1. Cu17IrP9 in No. 119: r2SCAN ΔHf -0.1 eV/atom
2. CaAs2O6 in P-31m: HSEsol ΔHf -1.9 eV/atom
3. SiSe2 in Ibam: HSE06+D3 ΔHf -0.5 eV/atom [experimental value: formation enthalpy = -180 kJ/mol (298 K, thermochemical tables)]
4. RuV3 in No. 225: r2SCAN ΔHf -0.3 eV/atom